Simulation summary

With AM05, we obtain for Zn₃Mg₃S₄Te₂ [P3m1] an average electron effective mass of 0.17 m_0.

With DFT-PBEsol, we obtain for MnTl₂SiTe₄ [I4̄2m] an average electron effective mass of 0.38 m_0.

Calculations on Mg2ZnBN3 [P63/mmc] (-2.25% biaxial strain in the (0001) plane) with DFT-PBEsol yield an average electron effective mass of 0.23 m_0.

With HSE06+D3, we obtain for GeIBr₂ [C2/m] (at 2 GPa) an average electron effective mass of 0.76 m_0.

With DFT-r2SCAN, we obtain for Mo₂SnHfO₁₀ [P1̄] an average electron effective mass of 1.85 m_0.

Calculations on ordered Sn₀.₅Ge₀.₂₅Si₀.₂₅O₂ [I4̄] with DFT-PBEsol yield an average electron effective mass of 0.21 m_0.

Calculations on Ga2AlPAs2 [P3m1] (at 3 GPa) with DFT-PBEsol (remark: doubtful) yield an average electron effective mass of 0.33 m_0.

With TASK, we obtain for zinc telluride [P3̄m1] an average electron effective mass of 0.20 m_0. In experiments on ZnTe (F-43m), the electron mass is 0.13 m_e.

Calculations on C₂H₄N₂S₂ [P2₁/c] with r2SCAN+D3(BJ) yield an average electron effective mass of 1.29 m_0.

With DFT (LDA), we obtain for Al₂GaIn₃As₅P [Cm] an average electron effective mass of 0.03 m_0.

Calculations on anatase titania [I4₁/amd] (shear strain of +0.75% between the [001] and [110] directions) with DFT-r2SCAN yield an average electron effective mass of 0.63 m_0. Experiment gives unstrained TiO2 (anatase, I41/amd) an electron mass of 1 m_e (smallest effective mass, slightly oxygen-deficient).

Calculations on Be₂KBO₃Br₂ [R32] with SCAN yield an average electron effective mass of 0.43 m_0.

Calculations on ScAuSe₂ [P3m1] with DFT-r2SCAN yield an average electron effective mass of 0.21 m_0.

Calculations on C28H26Pb2 [P-1] with r2SCAN+D3(BJ) (remark: doubtful: two programs disagree under rVV10) yield an average electron effective mass of 2.17 m_0.

With DFT-PBEsol, we obtain for ordered In₀.₆Al₀.₄P [R3m] ((112̄0) in-plane biaxial strain of -3%, no out-of-plane cell relaxation) an average electron effective mass of 0.38 m_0.

Calculations on tetragonal yttrium niobate ((001) in-plane biaxial strain of -1%) with DFT-r2SCAN yield an average electron effective mass of 2.26 m_0.

Calculations on TlLaS₂ [R3̄m] (lattice parameters set to LaTlSe₂ values) with optB88-vdW yield an average electron effective mass of 1.22 m_0.

With LDA+U, we obtain for Cd3Zn3Se5Te [P3m1] (+1.6% biaxial strain in the (0001) plane) an average electron effective mass of 0.07 m_0.

With optB86b-vdW, we obtain for ordered In₀.₂₅Sc₀.₂₅Al₀.₅N [I4̄m2] an average electron effective mass of 0.51 m_0.

With DFT-PBEsol, we obtain for Mn₂Na₂NiO₆ [R3] (lattice parameters set to NiAg₂Mn₂O₆ values) (remark: doubtful) an average electron effective mass of 2.87 m_0.

With DFT-HSE06, we obtain for PbTeWO₆ [P3] an average electron effective mass of 1.02 m_0.

Calculations on Ca2MnI6 [R-3] with r2SCAN+rVV10 (remark: doubtful) yield an average electron effective mass of 2.62 m_0.

With DFT-r2SCAN, we obtain for Cs2RbKCd4P4 [C2/m] (-1% biaxial strain in the (010) plane) an average electron effective mass of 0.08 m_0.

With HSE06+D3(BJ), we obtain for C14H12N2O4 [P-1] (remark: doubtful) an average electron effective mass of 2.63 m_0.